{"compound": "cubic SnCoMn₂", "space_group": "F-43m, #216", "system": "uniaxial strain ∥ [111]: +1.2%", "method": "DFT-r2SCAN", "cell parameter a [Å]": 6.215, "calculated density [g/cm³]": 7.957, "mean nearest-neighbour distance [Å]": 2.678, "distance from tin to the closest atom in its first coordination shell [Å]": 2.684, "maximum first-shell bond length around tin [Å]": 2.712, "⟨ε⊥⟩ [%]": -0.341, "experiment": "unstrained SnCoMn2 (F-43m): a = 6.059 Å (polycrystal, powder XRD)"}
{"compound": "CaAl2Si2", "space_group": "P63/mmc", "method": "DFT-PBEsol", "cell parameter a [Å]": 4.146, "unit-cell edge length c [Å]": 13.85, "calculated density [g/cm³]": 2.419, "mean nearest-neighbour distance [Å]": 2.599}
{"compound": "rhombohedral W₂Ba₃O₉", "space_group": "R-3m, #166", "method": "DFT-HSE06", "cell parameter a [Å]": 5.731, "unit-cell edge length c [Å]": 20.94, "calculated density [g/cm³]": 7.725, "mean nearest-neighbour distance [Å]": 2.088}
{"compound": "trigonal Al₃GaN₄", "space_group": "P3m1, #156", "method": "DFT-r2SCAN", "cell parameter a [Å]": 3.125, "unit-cell edge length c [Å]": 10.07, "calculated density [g/cm³]": 4.028, "mean nearest-neighbour distance [Å]": 1.899}
{"compound": "tetragonal Zn₃BaSi", "space_group": "I4mm, #107", "method": "DFT-r2SCAN", "cell parameter a [Å]": 4.396, "unit-cell edge length c [Å]": 10.87}
{"compound": "rhombohedral Cd₅SSe₃Te", "space_group": "R3m, #160", "system": "uniaxial strain ∥ [11-20]: +2.4%", "method": "DFT-r2SCAN", "cell parameter a [Å]": 4.347, "unit-cell edge length c [Å]": 53.17, "calculated density [g/cm³]": 5.395, "mean nearest-neighbour distance [Å]": 2.643, "distance from sulfur to the closest atom in its first coordination shell [Å]": 2.539, "maximum first-shell bond length around sulfur [Å]": 2.630}
{"compound": "orthorhombic Ir₄Ti₃HfY₂", "space_group": "C222, #21", "system": "uniaxial strain ∥ [100]: -1.6%", "method": "DFT-r2SCAN", "cell parameter a [Å]": 5.959, "b lattice parameter [Å]": 10.87, "unit-cell edge length c [Å]": 6.088, "calculated density [g/cm³]": 10.69, "mean nearest-neighbour distance [Å]": 2.679, "distance from hafnium to the closest atom in its first coordination shell [Å]": 2.611}
{"compound": "monoclinic Ti₃ZrSi₄", "space_group": "Cm, #8", "system": "uniaxial strain ∥ [100]: -1%", "method": "DFT-r2SCAN", "cell parameter a [Å]": 7.111, "b lattice parameter [Å]": 7.308, "unit-cell edge length c [Å]": 5.087, "calculated density [g/cm³]": 4.656, "mean nearest-neighbour distance [Å]": 2.492, "distance from zirconium to the closest atom in its first coordination shell [Å]": 2.622}
{"compound": "tetragonal In₄CuAg", "space_group": "P4/mmm, #123", "method": "DFT-r2SCAN", "cell parameter a [Å]": 4.511, "unit-cell edge length c [Å]": 6.598, "calculated density [g/cm³]": 7.801, "mean nearest-neighbour distance [Å]": 2.753, "mean In–neighbor distance (10 nearest neighbors) [Å]": 3.054}
{"compound": "trigonal InLaSi₂", "space_group": "P-3m1, #164", "system": "-4.5% isotropic strain within the (11-20) plane", "method": "DFT-r2SCAN", "cell parameter a [Å]": 4.226, "unit-cell edge length c [Å]": 11.25, "calculated density [g/cm³]": 5.661, "mean nearest-neighbour distance [Å]": 2.640, "distance from silicon to the closest atom in its first coordination shell [Å]": 2.386, "maximum first-shell bond length around silicon [Å]": 3.161}
{"compound": "orthorhombic CuYSrSe₃", "space_group": "Cmcm, #63", "method": "DFT-HSE06", "cell parameter a [Å]": 4.094, "b lattice parameter [Å]": 13.57, "unit-cell edge length c [Å]": 10.62, "calculated density [g/cm³]": 5.373, "mean nearest-neighbour distance [Å]": 2.643}
{"compound": "rhombohedral NiLaGe₂", "space_group": "R-3m, #166", "method": "DFT-r2SCAN", "cell parameter a [Å]": 4.049, "unit-cell edge length c [Å]": 16.48, "calculated density [g/cm³]": 7.299, "mean nearest-neighbour distance [Å]": 2.610}
{"compound": "orthorhombic ZnPd₅", "space_group": "Cmmm, #65", "method": "DFT-r2SCAN", "cell parameter a [Å]": 3.826, "b lattice parameter [Å]": 11.65, "unit-cell edge length c [Å]": 3.936, "calculated density [g/cm³]": 11.30, "mean nearest-neighbour distance [Å]": 2.705}
{"compound": "monoclinic GaMg₂Si", "space_group": "C2, #5", "method": "DFT-PBEsol", "cell parameter a [Å]": 4.078, "b lattice parameter [Å]": 9.588, "unit-cell edge length c [Å]": 3.897, "calculated density [g/cm³]": 3.191, "mean nearest-neighbour distance [Å]": 2.584, "mean Si–neighbor distance (9 nearest neighbors) [Å]": 2.777}
{"compound": "monoclinic Cu₂Lu₂Sr₂Se₃S₃", "space_group": "Cm, #8", "system": "uniaxial strain ∥ [010]: +3%", "method": "DFT-r2SCAN", "cell parameter a [Å]": 13.13, "b lattice parameter [Å]": 4.080, "unit-cell edge length c [Å]": 10.21, "calculated density [g/cm³]": 5.986, "mean nearest-neighbour distance [Å]": 2.540, "distance from lutetium to the closest atom in its first coordination shell [Å]": 2.673}
{"compound": "CdSnZn2Te4", "space_group": "C2/m", "system": "+2% biaxial strain in the (010) plane", "method": "DFT-r2SCAN", "cell parameter a [Å]": 14.35, "b lattice parameter [Å]": 4.149, "unit-cell edge length c [Å]": 7.406, "calculated density [g/cm³]": 6.672, "mean nearest-neighbour distance [Å]": 2.932, "distance from tin to the closest atom in its first coordination shell [Å]": 3.120}
{"compound": "MgAg2GeSe4", "space_group": "I-4", "method": "DFT-HSE06", "cell parameter a [Å]": 6.043, "unit-cell edge length c [Å]": 11.42, "calculated density [g/cm³]": 5.004, "mean nearest-neighbour distance [Å]": 2.474, "distance from selenium to the closest atom in its first coordination shell [Å]": 2.374, "maximum first-shell bond length around selenium [Å]": 2.702}
{"compound": "rhombohedral AlPtSr₂", "space_group": "R3m, #160", "system": "uniaxial strain ∥ [11-20]: -2%", "method": "DFT-r2SCAN", "cell parameter a [Å]": 4.364, "unit-cell edge length c [Å]": 25.19, "calculated density [g/cm³]": 4.853, "mean nearest-neighbour distance [Å]": 2.887, "distance from aluminum to the closest atom in its first coordination shell [Å]": 2.489, "maximum first-shell bond length around aluminum [Å]": 2.514}
{"compound": "Sn2O3", "space_group": "R-3", "method": "r2SCAN+rVV10", "cell parameter a [Å]": 5.314, "unit-cell edge length c [Å]": 20.60, "calculated density [g/cm³]": 5.644, "mean nearest-neighbour distance [Å]": 2.079, "distance from tin to the closest atom in its first coordination shell [Å]": 2.063, "maximum first-shell bond length around tin [Å]": 2.143}
{"compound": "LaGaF6", "space_group": "Fm-3m", "method": "DFT-HSE06", "cell parameter a [Å]": 8.448, "calculated density [g/cm³]": 3.554, "mean nearest-neighbour distance [Å]": 1.952}
{"compound": "orthorhombic Al₂Ga₂InP₅", "space_group": "Imm2, #44", "method": "DFT-r2SCAN", "cell parameter a [Å]": 3.921, "b lattice parameter [Å]": 3.924, "unit-cell edge length c [Å]": 27.82, "calculated density [g/cm³]": 3.594, "mean nearest-neighbour distance [Å]": 2.389}
{"compound": "tetragonal aluminum orthophosphate (AlPO₄)", "space_group": "I-4, #82", "method": "DFT-r2SCAN", "cell parameter a [Å]": 5.008, "unit-cell edge length c [Å]": 7.387, "calculated density [g/cm³]": 2.186, "experiment": "a = 4.85, c = 6.6 Å (diffraction); AlPO4 (berlinite, P3121): density = 2.62 g/cm³ (298 K)"}
{"compound": "Pt2AgGa", "space_group": "Fmmm", "method": "DFT-r2SCAN", "cell parameter a [Å]": 5.794, "b lattice parameter [Å]": 5.795, "unit-cell edge length c [Å]": 7.310, "calculated density [g/cm³]": 15.37, "mean nearest-neighbour distance [Å]": 2.745, "mean Ag–neighbor distance (12 nearest neighbors) [Å]": 2.796}
{"compound": "orthorhombic strontium peroxide (SrO₂)", "space_group": "Cmcm, #63", "method": "DFT-r2SCAN", "cell parameter a [Å]": 5.156, "b lattice parameter [Å]": 8.266, "unit-cell edge length c [Å]": 4.893, "calculated density [g/cm³]": 3.810, "mean nearest-neighbour distance [Å]": 1.831, "distance from oxygen to the closest atom in its first coordination shell [Å]": 1.496, "experiment": "SrO2 (tetragonal, I4/mmm): density = 4.71 g/cm³ (X-ray density)"}